With DFT-PBE, we obtain for W2Se3Te (C2/m) (remark: doubtful) an electron band mass of 0.57 mₑ. With MACE-MPA-0 (machine-learned potential), we obtain for CoFe (Cmme) a cell volume per atom of 11.6 Å3/atom. In experiments on CoFe (Pm-3m), the volume is 11.66 Å³/atom (diffraction). With DFT-PBEsol, we obtain for InGa5P6 (010) (Cm) (t_film = 5.8 Å) a specific surface energy of 0.89 J m-2. With PBE+D3(BJ), we obtain for AlCl3 (C2/m) (under -1.5% of biaxial strain in the (001) plane) a unit-cell parameter a of 5.846 angstrom, a lattice parameter b of 10.12 angstrom and a length of lattice vector c of 6.192 angstrom. As measured, AlCl3 (C2/m) has a = 5.914, b = 10.234, c = 6.148 Å (diffraction structure refinement, on the paper's own axes). With DFT-PBE, we obtain for a neutral S-on-Se antisite in Zn3S2Se (Cm) (under +1.2% of biaxial strain in the (11-20) plane ({110} on the underlying cubic axes), 24-atom cell, from the pure elements) a formation enthalpy of -0.22 eV. With DFT-r2SCAN, we obtain for Hg3Li (0001) (P6_3/mmc) (t_film = 9.6 Å) (remark: doubtful) a N(E) within ~0.2 eV of E_F of 0.486 states/eV per atom. Calculations on a Te_Se⁰ center (site 1 of 2) in Cd4SSe2Te (Pm) (supercell of 32 atoms) with PBE0 yield a calculated max. energy gap near E_F of 1.961 eV and a calculated E_LUMO − E_HOMO of 1.961 eV. Calculations on TaNb3O8 (Pmmm) with DFT-r2SCAN yield a cell volume per atom of 11.8 Å3/atom. With DFT-PBEsol, we obtain for CuTaS3 (001) (Pnma) (t_film = 11.7 Å) a nearest-neighbor distance averaged over all atoms of 2.264 angstrom, a film thickness measured between the outermost atomic centers of 9.637 angstrom and a separation of the closest pair of atoms of 2.244 angstrom. With DFT (LDA), we obtain for cubic silver(I) oxide (111) (t_film = 5.4 Å) a VBM depth below vacuum of 5.63 eV. Calculations on a Va_Cl⁰ center in chlorargyrite (silver chloride) (supercell of 32 atoms) with DFT (LDA) yield a calculated max. energy gap near E_F of 1.321 eV and a calculated E_LUMO − E_HOMO of 0.000 eV. In the lab, undoped AgCl (Fm-3m) shows a band gap of 3.0 eV. With WC, we obtain for TlIn2SbS4 (I-42m) a harmonic average of the effective mass of holes over crystal directions of 0.535 mₑ. Calculations on a 2D form of gallium selenide (GaSe) with HSE06@PBE yield a VBM depth below vacuum of 6.26 eV. Calculations on the (110) surface of BaSrO2 (P4/mmm) (10.9 Å film) with DFT-PBE yield a specific surface energy of 0.33 J m-2. Calculations on a Va_B⁰ center in cristobalite-type boron phosphate (I-4) (supercell of 48 atoms) with DFT-r2SCAN yield a calculated max. energy gap near E_F of 6.467 eV and a calculated E_LUMO − E_HOMO of 1.036 eV. With DFT-PBEsol, we obtain for GeSi2C2Sn (010) (Cm) (t_film = 6.9 Å) a specific surface energy of 1.34 J m-2. With DFT-PBE, we obtain for a 2D form of niobium(V) oxide (Nb2O5) (P2_1/m) (1 monolayer) an electron band mass of 0.71 mₑ. With DFT-PBEsol, we obtain for Ga3AsPSb (P1) a cell volume per atom of 23.5 Å3/atom. Calculations on YAl3N4 (Cmmm) with MACE-MPA-0 (machine-learned potential) yield an E_form of -1.18 eV per atom. With DFT-r2SCAN, we obtain for RuNiSi2 (100) (Pmn2_1) (t_film = 9.0 Å) a WF of 4.69 eV. Calculations on AlIn5As4Sb2 (C222) with DFT-PBEsol yield an average distance d_avg from Al to the 4 nearest atoms of 2.500 angstrom. With PET-MAD-S 1.6 (machine-learned potential), we obtain for a F_i⁰ center in In2SbBi (P4mm) (32-atom supercell, elemental reference states) (remark: doubtful: it includes the strain energy of another functional's geometry) a formation enthalpy of -2.58 eV. With DFT-PBEsol, we obtain for a N_C⁰ center in Ti3CN2 (Immm) (supercell of 30 atoms) a mean outward relaxation of the nearest neighbours around the defect of 0.010 angstrom and a maximum host-atom displacement of 0.019 angstrom. With DFT-PBE, we obtain for a Va_Br⁰ center (next to 8 Br and 6 Cs) in Cs6CdZnBr10 (I-42m) (supercell of 36 atoms) (remark: doubtful: the moment doesn't fit the electron count, so bands are partly filled on this k-mesh) a total spin magnetic moment of the cell of 0.500 μ_B and a max. atomic spin moment m_s of 0.065 μ_B.